Simulation summary

Within PBE+U, Pb2SnNb3O9 [P-3m1] is found to have a near-Fermi-level density of states (DOS, window half-width ≈ 0.4 eV) of 0.362 states/eV per atom. gold carbide (Au4C3) [R-3m, no. 166] was studied in PET-OMat-S (machine-learned potential) (remark: doubtful: it relaxed to a cell whose proportions differ from the given one's by over 8%), where its lowest zone-center optical phonon frequency (negative if imaginary) equals -63.48 cm⁻¹. Co [Fd-3m, no. 227] was studied in PW91, where its near-Fermi-level density of states (DOS, window half-width ≈ 0.2 eV) equals 1.143 states/eV per atom, its degree of spin polarisation around EF equals -73.51 % and its maximum local spin moment equals 1.844 μ_B. Experiment gives Co (P63/mmc) an ordered moment of 1.71 μB (powder, for Co). Cu2NF [P-4m2] (at 5 GPa) was studied in revPBE+D3, where its near-Fermi-level density of states (DOS, window half-width ≈ 0.2 eV) equals 0.312 states/eV per atom and its average vF equals 3.456 10⁵ m/s. Within SevenNet-0 (machine-learned potential), magnesium cobalt oxide (MgCoO3) [R-3, no. 148] is found to have an atomic volume of 9.7 Å³/atom. the Na-Sn compound NaSn3 [Pm-3m, no. 221] was studied in GGA-PBEsol, where its lowest zone-center optical phonon frequency (negative if imaginary) equals 57.21 cm⁻¹. CSi9 [R3m] was studied in GFN1-xTB (tight binding), where its second-order elastic constant C11 equals 12.89 GPa, its second-order elastic constant C12 equals 244.7 GPa, its second-order elastic constant C13 equals 68.60 GPa, its second-order elastic constant C33 equals 203.6 GPa and its second-order elastic constant C44 equals 15.53 GPa. Within vdW-DF, NiAs-type BaO [P63/mmc] is found to have an atomic volume of 21.8 Å³/atom. Mg2Zn [P-62m] was studied in GGA-PBE, where its calculated density equals 3.215 g/cm^3, its mean nearest-neighbour distance equals 2.961 angstrom, its unit-cell edge length a equals 5.345 angstrom, its unit cell dimension c equals 4.760 angstrom and its shortest Zn nearest-neighbor distance equals 2.947 angstrom. Within HSE, osmium sulfide (OsS2) [Pa-3, no. 205] (at the lattice parameters of FeS2) is found to have a calculated bandgap of 0.77 eV. Experimentally, unstrained OsS2 (Pa-3) has an optical gap of 2.0 eV (298 K). rock-salt SrSe (biaxially strained by +2% in the (001) plane) was studied in PET-MAD-S 1.6 (machine-learned potential), where its strain-induced change in total energy equals 8.077 meV per atom and its average in-plane stress (tensile positive) equals 1.991 GPa. Within PBE+D3(BJ), ZrSn3S4Se4 [P3m1, no. 156] (+2.4% (0001) biaxial strain, out-of-plane dimension fixed) is found to have a calculated direct band gap of 0.726 eV.